According to DFT-r2SCAN, VWMoMn (P4/nmm, #129) has an electronic DOS in a window of about ±0.4 eV centered on the Fermi energy of 0.493 states/eV per atom and a ΔE relative to the F-43m configuration of 4.286 meV per atom.
At the DFT-r2SCAN level, Zr2Nb2Ta4SiGe3 (I4mm, #107) (-0.8% uniaxial strain along [001]) shows an electronic DOS in a window of about ±0.4 eV centered on the Fermi energy of 0.413 states/eV per atom, a ΔE vs. the undeformed cell of 1.133 meV per atom and a uniaxial stress σ (positive in tension) of -2.581 GPa.
According to DFT-PBEsol, CaMn2P2 (I4/mmm, #139) (spins alternating (110) planes) has an electronic DOS in a window of about ±0.4 eV centered on the Fermi energy of 0.869 states/eV per atom, a largest atomic spin magnetic moment of 0.830 μB and an energy referenced to the solution from a ferromagnetic initial guess of 30.52 meV per Mn atom. When CaMn2P2 (P-3m1) is measured, the ordered moment is 4.2 μB (single crystal, for Mn, 6 K, single-crystal neutron diffraction).
According to vdW-DF-C09, Sc4CSeS2 (Cmme, #67) has an electronic DOS in a window of about ±0.4 eV centered on the Fermi energy of 0.367 states/eV per atom.
According to r2SCAN+rVV10, Si9C7 (P3m1, #156) (at 2 GPa) has an electronic DOS in a window of about ±0.4 eV centered on the Fermi energy of 0.188 states/eV per atom.
At the rev-vdW-DF2 level, Zr2Pt2Se7Te (P3m1) shows an electronic DOS in a window of about ±0.4 eV centered on the Fermi energy of 0.288 states/eV per atom.
At the DFT-r2SCAN level, MnFe2PtNi2 (P4mm, #99) (-1% biaxial strain in the (001) plane) (remark: doubtful) shows an electronic DOS in a window of about ±0.4 eV centered on the Fermi energy of 0.586 states/eV per atom and a largest atomic spin magnetic moment of 3.683 μB.
According to BEEF-vdW, TaTe2 (Pa-3) has an electronic DOS in a window of about ±0.4 eV centered on the Fermi energy of 1.283 states/eV per atom and a ΔE relative to P63/mmc of 418.2 meV per atom.
At the HISS level, Ta2Ni3PdAu2 (I2_12_12_1, #24) shows an electronic DOS in a window of about ±0.4 eV centered on the Fermi energy of 0.445 states/eV per atom.
At the DFT (LDA) level, NbW3Se6Te2 (P-6m2) (remark: doubtful: the average over energy may be far from the value at the Fermi level itself, and can even change the other way) shows an electronic DOS in a window of about ±0.4 eV centered on the Fermi energy of 0.262 states/eV per atom.
According to rev-vdW-DF2, Mo2WPt6Cu3 (Cmmm, #65) (+2% biaxial strain in the (001) plane) has an electronic DOS in a window of about ±0.4 eV centered on the Fermi energy of 0.565 states/eV per atom.
At the DFT-r2SCAN level, Fe5Co2Ni5 (C2/m, #12) (+2.25% shear strain between [010] and [001]) shows an electronic DOS in a window of about ±0.4 eV centered on the Fermi energy of 0.648 states/eV per atom, a degree of spin polarisation around EF of -59.41 %, a largest atomic spin magnetic moment of 3.043 μB, a ΔE vs. the undeformed cell of 2.154 meV per atom and a tangential stress of 2.710 GPa.
According to HISS, Nb3Ru5Ni4 (Pmmm, #47) has an electronic DOS in a window of about ±0.4 eV centered on the Fermi energy of 0.432 states/eV per atom.
According to DFT-r2SCAN, MoSn3S5Se3 (Cm, #8) has an electronic DOS in a window of about ±0.4 eV centered on the Fermi energy of 0.448 states/eV per atom.
According to rSCAN, Ta2MnPt9 (P4/mmm, #123) (on the lattice of Zr2MnPt9) has an electronic DOS in a window of about ±0.4 eV centered on the Fermi energy of 0.346 states/eV per atom, a degree of spin polarisation around EF of -0.79 % and a largest atomic spin magnetic moment of 4.287 μB.
According to DFT-r2SCAN, Sc6NiPt3Cu6 (P-6) (at 1.5 GPa) has an electronic DOS in a window of about ±0.4 eV centered on the Fermi energy of 0.646 states/eV per atom.